{"compound": "Pb2TiSnO6", "space_group": "I4mm", "method": "mBJ", "calculated electronic band gap [eV]": 3.01}
{"compound": "CdZnGa4O8", "space_group": "F-43m", "system": "+2.4% uniaxial strain along [110]", "method": "GGA-PBEsol", "calculated electronic band gap [eV]": 1.88}
{"compound": "GeBi4Te7", "space_group": "P-3m1", "system": "+4.5% shear strain between [1-100] and [0001]", "method": "PBE0", "calculated electronic band gap [eV]": 1.26, "expt.": "unstrained GeBi4Te7 (layered, alternating Bi2Te3 quintuple and GeBi2Te4 septuple layers, PbBi4Te7 type, P-3m1): band gap 0.17 eV (single crystal, 23 K, ARPES)"}
{"compound": "rock salt potassium fluoride", "system": "+2% uniaxial strain along [001], other dimensions held", "method": "HSE06", "calculated electronic band gap [eV]": 8.15, "expt.": "unstrained KF (rocksalt, Fm-3m): band gap 10.7 eV"}
{"compound": "HfV2H4", "space_group": "I41/a", "system": "+2% biaxial strain in the (100) plane, other dimensions held", "method": "GGA-PBE", "calculated electronic band gap [eV]": 0.00}
{"compound": "monoclinic ordered Ta0.5Nb0.5Al3", "space_group": "C2/m, #12", "system": "at 8 GPa", "method": "GGA-PBE", "calculated electronic band gap [eV]": 0.00}
{"compound": "monoclinic ordered Ga0.25Al0.75", "space_group": "C2/m, #12", "system": "-1.5% biaxial strain in the (001) plane", "method": "GGA-PBE", "calculated electronic band gap [eV]": 0.00}
{"compound": "Sb4S3SeTe2", "system": "sheet, -2.4% uniaxial strain in its plane, at right angles to a shortest lattice vector", "method": "HSE06@PBE", "calculated electronic band gap [eV]": 1.19}
{"compound": "rhombohedral Ru4Ge3Pb", "space_group": "R3, #146", "method": "HSE06", "remark": "doubtful: the step to a band edge, which was taken from another method's bands, may not hold here", "calculated electronic band gap [eV]": 0.46}
{"compound": "trigonal Sn7Ge3Si2", "space_group": "P3m1, #156", "system": "-2.4% uniaxial strain along [1-100], other dimensions held", "method": "HSE03", "calculated electronic band gap [eV]": 0.00}
{"compound": "orthorhombic WTiO4", "space_group": "Cmmm, #65", "system": "+4.5% uniaxial strain along [100]", "method": "GGA-PBEsol", "calculated electronic band gap [eV]": 0.00}
{"compound": "Zn2SSe", "space_group": "P3m1", "system": "+1.5% uniaxial strain along [11-20]", "method": "PBEsol+D3(BJ)", "calculated electronic band gap [eV]": 1.79}
{"compound": "cubic perovskite barium zirconate", "system": "started as P4mm", "method": "r²SCAN", "calculated electronic band gap [eV]": 3.73, "expt.": "band gap 4.97 eV (powder, 295 K, diffuse reflectance)"}
{"compound": "orthorhombic cadmium sulfide (CdS)", "space_group": "Cmc2_1, #36", "method": "GGA-PBE", "calculated electronic band gap [eV]": 1.20, "expt.": "CdS (phase not stated): band gap 2.4 eV (bulk macrocrystals)"}
{"compound": "hexagonal Si2CGe", "space_group": "P-6m2, #187", "system": "at 2 GPa", "method": "HSE06", "calculated electronic band gap [eV]": 0.00}
{"compound": "monoclinic Na5AgF6", "space_group": "P2/m, #10", "system": "+0.8% uniaxial strain along [100]", "method": "GGA-PBE", "calculated electronic band gap [eV]": 2.46}
{"compound": "monoclinic SnPtS4", "space_group": "C2/m, #12", "system": "-2% biaxial strain in the (100) plane", "method": "LDA", "calculated electronic band gap [eV]": 0.51}
{"compound": "trigonal ZrTi2N3", "space_group": "P-3m1, #164", "system": "+1.5% uniaxial strain along [0001], other dimensions held", "method": "LAK", "calculated electronic band gap [eV]": 0.00}
{"compound": "RuCo3Si4", "space_group": "R3", "system": "+0.5% uniaxial strain along [1-100]", "method": "GGA-PBEsol", "calculated electronic band gap [eV]": 0.00}
{"compound": "cubic ordered Mg0.75Zn0.25O", "space_group": "Pm-3m, #221", "system": "+1.5% shear strain between [001] and [110]", "method": "GW (G0W0@PBEsol)", "calculated electronic band gap [eV]": 4.49}
{"compound": "trigonal PtNi3TiSi", "space_group": "P3m1, #156", "method": "GGA-PBE", "calculated electronic band gap [eV]": 0.00}
{"compound": "trigonal CoCu", "space_group": "P3m1, #156", "method": "GGA-PBEsol", "calculated electronic band gap [eV]": 0.00}
{"compound": "monoclinic ordered W0.5Mo0.5S2", "space_group": "Pm, #6", "system": "+1% biaxial strain in the (001) plane, other dimensions held", "method": "PBE+D3(BJ)", "calculated electronic band gap [eV]": 0.81, "expt.": "unstrained W0.5Mo0.5S2 (alloy, P63/mmc): band gap 1.4 eV (photoluminescence at ambient conditions)"}
{"compound": "tetragonal tin disulfide (SnS2)", "space_group": "I-42d, #122", "method": "GW (G0W0@PBE)", "calculated electronic band gap [eV]": 3.05, "expt.": "SnS2 (P-3m1): band gap 2.28 eV (single crystal, p-type, halogen-free vapor transport, 5% excess sulfur)"}